Calculated properties

When NiCoGeSi(010) surface (Pmc21, no. 26) (11.6 Å slab) is calculated with PBEsol, the work function Φ is 4.45 eV.

When Ta2O5(010) surface (Cmmm, no. 65) (6.5 Å slab) is calculated with revPBE, the valence band maximum below the vacuum level is 5.45 eV.

We ran PBE on Cs2NiPd2Se4 (Fmmm) and found that its ΔHf is -0.73 eV per atom.

We ran MACE-MPA-0 (machine-learned potential) on HfTiCrN3(110) surface (I4mm, no. 107) (6.5 Å slab) and found that its surface formation energy is 1.24 J m-2.

We ran r2SCAN on a neutral vacancy on the O sublattice (VO) (site 3 of 3) in Ti3NbO8 (Cmmm, no. 65) (24-atom cell, chemical potentials of the pure elements) and found that its energy of formation is 5.97 eV.

When alpha-ThSi2-type LaSi2 (I41/amd, no. 141) is calculated with revPBE, the N(E) within ~0.4 eV of EF is 0.488 states/eV per atom.

When a 2D sheet of PbSe (Cmcm, no. 63) (4 ML) is calculated with optB88-vdW (remark: doubtful), the directionally averaged hole effective mass (harmonic mean) is 0.190 m_0.

When a neutral Ge-on-Pd antisite defect (GePd) (site 5 of 5) in Pd5PtGeSi2 (P1, no. 1) (27 atoms/cell) is calculated with r2SCAN, the N(E) within ~0.4 eV of EF is 0.242 states/eV per atom.

We ran MACE-MPA-0 (machine-learned potential) on HfZrO4(100) surface (I-4m2, no. 119) (8.0 Å slab) and found that its surface formation energy is 0.84 J m-2.

When Zn3CaF8 (Pm-3m, no. 221) is calculated with r2SCAN, the calculated Eg is 4.62 eV.

We ran HSE06 on the (010) surface of SnGeN2 (Ima2) (11.7 Å film) and found that its calculated Eg is 1.26 eV.

When a 2D sheet of GaSe is calculated with r2SCAN, the valence band maximum below the vacuum level is 6.10 eV.

We ran LDA on ZnMgO2(110) surface (P4/mmm, no. 123) (10.5 Å slab) and found that its mean nearest-neighbour distance is 2.088 Å, its height difference between the highest and lowest nuclei in the film is 8.503 Å and its closest atom–atom distance is 2.073 Å.

We ran PBEsol on TaTiC2(11-20) surface (R-3m, no. 166) (6.2 Å slab) and found that its work function Φ is 4.09 eV.

When GaNi2As(010) surface (Pmc21, no. 26) (11.4 Å slab) is calculated with PET-OMat-S (machine-learned potential), the surface formation energy is 1.27 J m-2.

When CuZrSiAs(100) surface (P4/nmm, no. 129) (5.5 Å slab) is calculated with PBEsol, the N(E) within ~0.2 eV of EF is 0.625 states/eV per atom.

We ran LDA on MoW3S4TeSe3 (Pm, no. 6) and found that its directionally averaged hole effective mass (harmonic mean) is 0.922 m_0.

We ran vdW-DF-cx on a vanadium-on-Mo substitution in MoWSi4 (Fddd, no. 70) (1/4 substitution) and found that its N(E) within ~0.4 eV of EF is 0.179 states/eV per atom.

When zinc-blende SnC (F-43m, no. 216) is calculated with r2SCAN, the average volume per atom is 16.1 A^3/atom.

We ran LDA on alpha-cristobalite SiO2 (P41212, no. 92) and found that its average volume per atom is 12.6 A^3/atom. Experiment gives it a volume of 14.11 Å³/atom (10 K, diffraction).

When a (001) surface slab of Cu (approximately 7 Å thick, with Sn on the outermost Cu sites) is calculated with PBE, the work function Φ is 3.66 eV.

When AlFe4GeO8 (F-43m, no. 216) is calculated with SevenNet-l3i5 (machine-learned potential), the G_VRH is 42.54 GPa, the Young's modulus E in the Hill approximation is 116.5 GPa, the maximum phonon frequency at Γ (simulation cell) is 682.4 cm-1 and the mixing enthalpy with respect to Fd-3m Fe2AlO4 and Fd-3m Fe2GeO4 is 10.15 meV/atom.

When rock-salt SnTe(001) surface (6.3 Å slab) is calculated with PBEsol, the mean nearest-neighbour distance is 2.896 Å, the height difference between the highest and lowest nuclei in the film is 3.138 Å and the closest atom–atom distance is 2.896 Å.

When Ni3Sb4 (C2/m, no. 12) is calculated with PBEsol, the N(E) within ~0.4 eV of EF is 0.517 states/eV per atom.